| crystal | space group | case | functional | result | measured |
|---|---|---|---|---|---|
| α-LiGaO2 | R-3m | F substituting for O, 1 in 14 | DFT-r2SCAN | cell length a 2.950 angstrom; unit cell dimension c 14.55 angstrom; mean dopant-site bond length (CN = 6) 2.174 angstrom; change in average atomic volume 3.666 % | - |
| 2H-elemental silver | - | (11-20) slab, 8.8 Å slab | DFT-PBE | specific surface energy 0.82 J/m^2 | Ag (Fm-3m): mean surface energy 1.13 J/m² |
| SnSi3 | P-6m2 | In substituting for Si (next to 4 Si), 1 in 24 | DFT-PBE | cell length a 4.068 angstrom; unit cell dimension c 13.58 angstrom; mean dopant-site bond length (CN = 4) 2.570 angstrom; change in average atomic volume 1.723 % | - |
| Ga2NAs | - | (11-20) film, about 7 Å thick (on the ordered crystal's own axes), with Sb for the outermost As | DFT-PBEsol | calculated smallest direct gap 0.552 eV | - |
| Rb2PtI6 | Fm-3m | - | LAK | volume per atom 41.4 A^3/atom | volume 39.20 Å³/atom (diffraction) |
| Mg2CdO3 | I4/mmm | (110) surface, 4.4 Å film | DFT-PBEsol | specific surface energy 0.74 J/m^2 | - |
| cobalt blue (CoAl2O4) | - | neutral missing O atom (V_O), 28-site supercell | DFT (LDA) | average nearest-neighbor outward relaxation at the defect site -0.050 angstrom; max. displacement of host atoms 0.271 angstrom | - |
| β-Sn | I41/amd | (100) surface, 8.7 Å film | PBE+SOC | work function Φ 4.08 eV | work function 4.4 eV ((100) face) |
| copper vanadium selenide (Cu3VSe4) | No. 215 | neutral Se self-interstitial (Se_i), supercell size: 32 atoms, reference: pure elements | DFT-r2SCAN | ΔEf 2.18 eV | - |
| HgSe2Zn | No. 156 | (11-20) slab, 4.1 Å slab | DFT-PBEsol | calculated band gap 1.98 eV | - |
| hafnium orthosilicate (HfSiO4) | No. 31 | (100) slab, 4.5 Å slab | DFT-PBEsol | electron affinity 3.48 eV | - |
| Hf3Zr2S10 | C2/m | sheet, 1 layer | r²SCAN+D3(BJ) | electron affinity 5.20 eV | - |
| wurtzite magnesium telluride | No. 186 | (11-20) slab, 11.5 Å slab | HSE06@PBE | electron affinity 2.98 eV | - |
| KNaTiO3 | C2/c | neutral K vacancy, 36-atom cell, from the pure elements | SevenNet-l3i5 (machine-learned potential) | ΔEf 3.01 eV | - |
| InGaAlP3 | Imm2 | (010) surface, 4.0 Å film | DFT-r2SCAN | electron affinity 3.68 eV | - |
| Be2S3Se3Zn4 | No. 1 | substitutional P impurity at the S site (P_S) (site 1 of 3), 1 in every 9 substituted | SevenNet-l3i5+D3(BJ) (machine-learned potential) | substitution energy E_sub 2.20 eV | - |